Q: What does HSE06@PBE give for a 2D form of SnSiS2Se2 (under an in-plane biaxial strain of -1.2%)?
A: The computed minimum direct energy gap is 1.429 eV.

Task: estimate the PBEsol result for a 2D form of NbSe2 (niobium diselenide) (uniaxial strain of -1% parallel to the shortest primitive vector).
Answer: average DOS within approximately ±0.2 eV of the Fermi level 0.865 states/eV per atom, strain-induced change in total energy 1.004 meV atom⁻¹ and uniaxial membrane stress (negative in compression) -0.836 N/m

Q: What does SCAN give for BaYAgCuO5 (P4mm) (-0.5% biaxial strain in the (001) plane) (remark: doubtful)?
A: The average DOS within approximately ±0.2 eV of the Fermi level is 0.320 states/eV per atom.

Measurements on Ti (P63/mmc) at ambient pressure find a volume of 17.66 Å³/atom (diffraction).
Task: estimate the PET-OMAD-S (machine-learned potential) result for ω-titanium (at 4 GPa).
Answer: V/N 15.9 A^3/atom

Q: What does EAM (force field) give for cubic Cu7Ni (Fm-3m, cubic)?
A: The wavenumber of the lowest-lying optical phonon at the Brillouin zone centre (negative if imaginary) is 104.2 cm⁻¹.

Q: What does PBEsol give for monoclinic Cu2SrN2 (P2/m, monoclinic) ((010) in-plane biaxial strain of +1.5%)?
A: The average DOS within approximately ±0.2 eV of the Fermi level is 0.682 states/eV per atom, the strain-induced change in total energy is 3.345 meV atom⁻¹ and the ⟨σ∥⟩ (tension positive) is 2.695 GPa.

Experimentally, ZrGeO4 (I41/a) has a highest zone-centre phonon of 802 cm⁻¹ (powder, Raman spectroscopy).
Q: What does rigid-ion Morse (force field) give for orthorhombic ZrGeO4 (zirconium germanate) (Pmmn, orthorhombic) (remark: without LO-TO splitting)?
A: The ω_max(Γ) is 1031 cm⁻¹.

Q: What does PBEsol give for rhombohedral Al3InP2As2 (R3m, rhombohedral) (at 2 GPa)?
A: The V/N is 22.3 A^3/atom.

Q: What does PBEsol give for orthorhombic TiZr2HfN4 (Cmme, orthorhombic)?
A: The average DOS within approximately ±0.4 eV of the Fermi level is 0.349 states/eV per atom and the ΔE relative to the I4/mmm configuration is -6.377 meV atom⁻¹.

Task: estimate the PBE result for Hf2GeO6 (P-3m1).
Answer: direction-averaged hole mass mh (harmonic mean) 1.024 m0

Task: estimate the PBE result for monoclinic GeSiO4 (Cc, monoclinic) ((001) in-plane biaxial strain of -2.4%).
Answer: CBM effective mass 0.55 m0

Task: estimate the PET-MAD-S 1.6 (machine-learned potential) result for trigonal ZnMg3O4 (P3m1, trigonal).
Answer: V/N 11.8 A^3/atom

Task: estimate the PBEsol result for tetragonal RhLaGe3 (I4mm, tetragonal) ((110) in-plane biaxial strain of -1.2%).
Answer: average DOS within approximately ±0.2 eV of the Fermi level 0.339 states/eV per atom, strain-induced change in total energy 3.359 meV atom⁻¹ and ⟨σ∥⟩ (tension positive) -2.308 GPa

Q: What does LDA give for NbRuO4 (Cmmm)?
A: The V/N is 10.8 A^3/atom.

Q: What does r²SCAN give for monoclinic Ge3SiO8 (C2, monoclinic) ((001) in-plane biaxial strain of +1%)?
A: The CBM effective mass is 0.50 m0.

Q: What does PBEsol give for monoclinic Nb4AsP3 (C2, monoclinic) ((010) in-plane biaxial strain of +2.25%)?
A: The maximum distance from P to its first-shell neighbors is 2.591 Å and the ε⊥ (normal to the (010) plane) is -1.947 %.

Q: What does rev-vdW-DF2 give for trigonal In4Se3S (P3m1, trigonal)?
A: The formation energy is -0.52 eV per atom.

Task: estimate the PBE+D3(BJ) result for rhombohedral As8Se9 (R-3m, rhombohedral) (using the As8Te9 cell parameters) (remark: doubtful).
Answer: average DOS within approximately ±0.4 eV of the Fermi level 0.137 states/eV per atom

Task: estimate the PBEsol result for orthorhombic AlIn2P2As (Imm2, orthorhombic).
Answer: maximum distance from As to its first-shell neighbors 2.630 Å

Task: estimate the r²SCAN result for monoclinic potassium hexachlorotellurate.
Answer: direction-averaged hole mass mh (harmonic mean) 2.703 m0

Q: What does PET-OMAD-S (machine-learned potential) give for triclinic AlGaInScN4 (P1, triclinic) (P1 configuration, 56% heteroatomic pairs)?
A: The formation energy is -0.92 eV per atom.

In the lab, unstrained SiO2 (amorphous, fused quartz glass) shows a density of 2.2 g/cm³ (293 K).
Q: What does PBEsol give for hexagonal SiO2 (silica) (P6_522, hexagonal) (+1.5% [0001] uniaxial strain)?
A: The lattice constant a is 7.295 Å, the cell parameter along the c axis is 7.153 Å, the mass per unit volume is 1.816 g/cc, the average nearest-neighbor distance is 1.613 Å, the shortest O nearest-neighbour distance is 1.612 Å and the maximum distance from O to its first-shell neighbors is 1.614 Å.

Experiment gives unstrained MgSiN2 (wurtzite-derived orthorhombic, Pna21) a highest zone-centre phonon of 1026 cm⁻¹ (powder, Raman).
Task: estimate the PBEsol result for β-NaFeO2-type magnesium silicon nitride (+2.4% (010) biaxial strain, out-of-plane dimension fixed) (remark: without LO-TO splitting).
Answer: ω_max(Γ) 904 cm⁻¹

Q: What does PET-OMat-S (machine-learned potential) give for trigonal Au3RbPI (P3m1, trigonal) (remark: without LO-TO splitting)?
A: The ω_max(Γ) is 344 cm⁻¹.

Task: estimate the GFN1-xTB (tight binding) result for trigonal Si3CGe2 (P3m1, trigonal) ((10-10) in-plane biaxial strain of -1.5%).
Answer: V/N 19.8 A^3/atom

Q: What does optB88-vdW give for trigonal ReZrS3Te (P3m1, trigonal) ((0001) in-plane biaxial strain of +1.2%)?
A: The average DOS within approximately ±0.2 eV of the Fermi level is 0.810 states/eV per atom.

Task: estimate the r2SCAN+D3(BJ) result for monoclinic Cu2SnCdO4 (C2, monoclinic).
Answer: highest spin moment of any atom 0.594 μ_B

Experimentally, ZrTe2 (P-3m1) has a formation enthalpy of -294.1 kJ/mol (powder, 298.15 K, fluorine combustion calorimetry).
Task: estimate the PBE+D3(BJ) result for trigonal ZrTe2 (zirconium ditelluride) (P-3m1, trigonal).
Answer: formation energy -0.89 eV per atom

Q: What does LDA give for rhombohedral ZnCd3SeTe3 (R3m, rhombohedral) (at 1.5 GPa)?
A: The CBM effective mass is 0.06 m0.

Q: What does PBE give for orthorhombic AlInAsSb (Pmm2, orthorhombic) ((100) in-plane biaxial strain of -0.75%)?
A: The wavenumber of the lowest-lying optical phonon at the Brillouin zone centre (negative if imaginary) is 55.32 cm⁻¹.

Task: estimate the r²SCAN result for TiNbN2 (C2/m).
Answer: formation energy -1.54 eV per atom

Q: What does HSE06@PBE give for tetragonal HgCdBr4 (P-4m2, tetragonal) (+1.5% (001) biaxial strain, out-of-plane dimension fixed)?
A: The computed VBM–CBM gap is 2.80 eV.